Calculated properties

hexagonal Al6Ga2Ni (P-62m, #189) | PET-OMat-S (machine-learned potential) | cell volume per atom: 16 Å^3/atom
tetragonal zinc(II) bromide (P42/nmc, #137) | rVV10 | cell volume per atom: 29 Å^3/atom [experiment: ZnBr2 (I41/acd): volume 29.42 Å³/atom (diffraction)]
triclinic In3PSe3TeZn (P1, #1) | HSE06 | cell volume per atom: 29 Å^3/atom
CsSnFBr2 (P21/m) | LDA | cell volume per atom: 28 Å^3/atom
orthorhombic B2C2Ca (Pnnm, #58) | PET-OMAD-S (machine-learned potential) | cell volume per atom: 11 Å^3/atom
wurtzite gallium monophosphide (P63mc, #186), biaxial ε∥ = -1.5%, (11-20) plane | r2SCAN | cell volume per atom: 20 Å^3/atom [experiment: unstrained GaP (F-43m): volume 20.24 Å³/atom (diffraction)]
monoclinic AsInS (P21/m, #11), +0.8% [100] uniaxial strain | HSE06 | cell volume per atom: 23 Å^3/atom
monoclinic CrMnS6Ta (Cm, #8) | r2SCAN+rVV10 | cell volume per atom: 19 Å^3/atom
HgBiSb (P3m1) | r2SCAN | cell volume per atom: 32 Å^3/atom
tetragonal zinc(II) sulfate (I-4, #82) | PBEsol | cell volume per atom: 15 Å^3/atom [experiment: ZnSO4 (Pnma): volume 11.55 Å³/atom (diffraction)]
orthorhombic CuIn3La4 (Pmm2, #25) | HISS+SOC | cell volume per atom: 31 Å^3/atom
monoclinic tungstia (P21/c, #14), +3% [010] uniaxial strain | r2SCAN | cell volume per atom: 13 Å^3/atom [experiment: unstrained WO3 (P21/c): volume 13.24 Å³/atom (diffraction)]
tetragonal Ag2Rh5 (I4/mmm, #139), +1% [001] uniaxial strain | PET-OMat-S (machine-learned potential) | cell volume per atom: 15 Å^3/atom
Ag7Sn (Fm-3m), +1.5% biaxial strain in the (111) plane | r2SCAN | cell volume per atom: 18 Å^3/atom
MoTiAl2 (P4/mmm) | SevenNet-l3i5 (machine-learned potential) | cell volume per atom: 15 Å^3/atom
FeIn2 (Fmmm) | PBEsol (remark: not the ground state) | cell volume per atom: 19 Å^3/atom
rhombohedral Al2La2S (R-3m, #166) | PET-MAD-S 1.6 (machine-learned potential) | cell volume per atom: 26 Å^3/atom
tetragonal Ag2BGaSe4 (I-4, #82) | PBEsol | cell volume per atom: 21 Å^3/atom
InAlSe3 (C2/m) | rVV10 | cell volume per atom: 27 Å^3/atom
monoclinic Cu2SeSnTe3Zn (Cm, #8) | HSE06 | cell volume per atom: 28 Å^3/atom
rhombohedral ordered In0.6Al0.4P0.4Sb0.6 (R3m, #160), biaxial ε∥ = -3%, (0001) plane | r2SCAN | cell volume per atom: 28 Å^3/atom
trigonal LiNaSe2Zn (P3m1, #156) | PBEsol | cell volume per atom: 21 Å^3/atom
orthorhombic AsGa3P2 (C222, #21) | PBEsol | cell volume per atom: 21 Å^3/atom
monoclinic HgPbSeTe (Cm, #8) | HSE06 | cell volume per atom: 33 Å^3/atom
monoclinic AsBiSe (C2/m, #12), at a pressure of 0.5 GPa | rVV10 | cell volume per atom: 29 Å^3/atom
orthorhombic magnesium orthostannate (Imma, #74) | r2SCAN+D3(BJ) | cell volume per atom: 11 Å^3/atom
trigonal B2GaP3 (P3m1, #156) | PET-MAD-S 1.6 (machine-learned potential) | cell volume per atom: 14 Å^3/atom
trigonal Al5Pt (P-3m1, #164) | vdW-DF-cx | cell volume per atom: 16 Å^3/atom
tetragonal HfMo2TaW4 (P-4m2, #115) | PBEsol | cell volume per atom: 16 Å^3/atom
trigonal Cl6GeSbTl (P312, #149) | revTPSS | cell volume per atom: 32 Å^3/atom
tetragonal AlAuTe2 (I-42d, #122) | r2SCAN+SOC | cell volume per atom: 30 Å^3/atom
In2AlAs2Sb (I-4m2), at 1.5 GPa | PET-MAD-S 1.6 (machine-learned potential) | cell volume per atom: 28 Å^3/atom